Formula & Symmetry & Case & Functional & Cell volume per atom [A^3/atom] & expt. \\
\hline
Ga & #220 & - & PBEsol & 18 & Ga (Cmcm): volume 18.63 Å³/atom (220 K, diffraction) \\
VZnNaF$_6$ & #102 & - & PBE+U & 13 & - \\
orthorhombic SiS2 & Ibam & - & PET-MAD-S 1.6+D3(BJ) (machine-learned potential) & 25 & volume 24.96 Å³/atom (diffraction) \\
SnAsGe$_2$ & #25 & at 2 gigapascals & PET-OMAD-S (machine-learned potential) & 20 & - \\
Zr$_3$HfO$_8$ & #121 & (110)-plane biaxial strain: +1.6% & PET-OMAD-S (machine-learned potential) & 11 & - \\
Ir$_4$WNb$_3$Si$_4$ & #6 & - & MACE-MPA-0 (machine-learned potential) & 15 & - \\
Pt$_3$CoSi$_4$ & #6 & - & PET-OMat-S (machine-learned potential) & 14 & - \\
SiSn & #166 & - & PET-MAD-S 1.6 (machine-learned potential) & 27 & - \\
Zn$_4$S$_3$Se & #6 & uniaxial strain ε = +0.75% along [001] & r2SCAN & 20 & - \\
TaNbN2 & C2/m & +1.5% biaxial strain in the (001) plane & PBE & 11 & - \\
Sr3LaTaAl3O12 & Amm2 & +1.6% uniaxial strain along [100] & PBEsol & 11 & - \\
La3FeAl2O9 & Cmmm & - & MACE-MPA-0 (machine-learned potential) & 11 & - \\
Cd$_2$SiGeO$_6$ & #146 & - & PET-MAD-S 1.6 (machine-learned potential) & 11 & - \\
IrMn$_3$ & #194 & uniaxial strain ε = -2.25% along [1-100] & PBE & 12 & - \\
TaPb$_2$ScO$_6$ & #38 & - & r2SCAN+rVV10 & 14 & - \\
NaCl-type SnS & - & - & AM05 & 24 & volume 24.39 Å³/atom (diffraction) \\
ZrSi$_5$C$_5$Sn & #8 & - & PBEsol & 13 & - \\
Ni$_3$Co$_3$Mg$_2$C$_2$ & #115 & (001)-plane biaxial strain: -3% & MACE-MPA-0 (machine-learned potential) & 10 & - \\
ZrHfSi$_2$O$_8$ & #119 & at 12 gigapascals & MACE-MPA-0 (machine-learned potential) & 11 & - \\
Co$_2$Ti & #194 & - & PBE & 12 & Co2Ti (Fd-3m): volume 12.55 Å³/atom (diffraction) \\
LaIn3 & Pm-3m & - & PET-MAD-S 1.6 (machine-learned potential) & 27 & - \\
Si$_3$C$_2$Ge & #44 & - & PBE+D3 & 13 & - \\
Hf$_2$SrPbO$_6$ & #225 & - & PBEsol & 14 & - \\
Co$_2$FeTe$_4$ & #12 & at 10 gigapascals & MACE-MPA-0 (machine-learned potential) & 18 & - \\